First-principles data

| compound | space group | system | lab value | functional | remark | volume [A^3/atom] |
|---|---|---|---|---|---|---|
| pyrochlore Lu2V2O7 | - | uniaxial strain ε = -2.4% along [110] | - | HSE06 | - | 10.9 |
| SrAg2Y | Fm-3m | - | - | HSE06 | - | 26.9 |
| Be2SeTe | No. 122 | under biaxial strain of +0.75% in the (100) plane | - | vdW-DF-cx | - | 19.9 |
| Ag2N2C2SO | Pm | - | - | LDA | - | 15.4 |
| beryllium mercury zinc sulfide Be3Hg2ZnS6 | No. 156 | under biaxial strain of -1.2% in the (0001) plane | - | PBEsol | - | 18.0 |
| Pb2SeTe | R-3m | -1.5% biaxial strain in the (0001) plane | - | HSE06 | - | 31.4 |
| bismuth oxytelluride | No. 139 | under biaxial strain of +1.6% in the (001) plane | - | MACE-MPA-0 (machine-learned potential) | - | 20.9 |
| Al6P5Sb | No. 156 | - | - | TPSS | - | 22.0 |
| CsCl-type NiMn | - | - | volume = 13.23 Å³/atom (diffraction) | r2SCAN+rVV10 | - | 12.3 |
| copper aluminum tin selenide CuAlSnSe4 | No. 82 | under biaxial strain of -1% in the (001) plane | - | HSE06 | - | 25.1 |
| Sc-Rh-Fe-Cd compound ScRhFeCd | No. 119 | - | - | HSE06 | doubtful: it relaxed to a cell whose proportions differ from the given one's by over 8% | 16.8 |
| Ca2MgTeO6 | No. 12 | - | - | MACE-MPA-0+D3(BJ) (machine-learned potential) | - | 11.8 |
| Z-phase TaCrN | No. 129 | - | - | OFR2 | - | 10.9 |
| Ge5SSe2Te2 | No. 8 | - | - | PET-MAD-S 1.6 (machine-learned potential) | - | 25.0 |
| Cu-Sn compound Cu3Sn | No. 139 | - | Cu3Sn (Cmcm): volume = 14.28 Å³/atom (293 K, diffraction) | OFR2 | - | 13.8 |
| lanthanum nickel oxide La2NiO2 | No. 139 | - | - | vdW-DF2 | - | 22.0 |
| MgSc2SnO6 | R3 | at 8 GPa | - | MACE-MPA-0 (machine-learned potential) | - | 11.3 |
| HfCu | P4/nmm | - | - | HISS | - | 17.0 |
| scandium manganese ruthenium silicide Sc2MnRu3Si4 | No. 21 | - | - | MACE-MPA-0 (machine-learned potential) | - | 15.9 |
| In3P2Sb | No. 119 | P = 2 GPa | - | PET-OMAD-S (machine-learned potential) | - | 27.3 |
| silver copper germanide Ag2Cu3Ge | No. 166 | - | - | PET-OMat-S (machine-learned potential) | - | 14.6 |
| magnesium cadmium telluride MgCd3Te4 | No. 25 | - | - | WC | - | 34.5 |
| Au-Ag compound AuAg2 | No. 12 | - | - | HSE06 | - | 17.6 |
| barium ruthenium antimonide BaRuSb | No. 129 | - | - | r²SCAN | - | 28.6 |
| Ti2CSi | No. 26 | - | - | r2SCAN+D3(BJ) | - | 11.6 |
| SiGe5 | No. 115 | - | - | r2SCAN+rVV10 | - | 22.1 |
| stannite-type Cu2CdSiTe4 | - | under biaxial strain of +1% in the (110) plane | - | HISS+SOC | - | 28.3 |
| ditantalum silicide | No. 140 | - | - | HSE06 | - | 16.0 |
| Ga3AlAs2P2 | No. 25 | - | - | r²SCAN | - | 21.5 |
| Pd-Au compound PdAu | No. 8 | - | - | PBEsol | - | 15.8 |
| Cr-Ni compound CrNi5 | No. 189 | - | - | LDA | doubtful | 10.1 |
| chromium dinitride | No. 194 | - | - | SOGGA11 | - | 7.8 |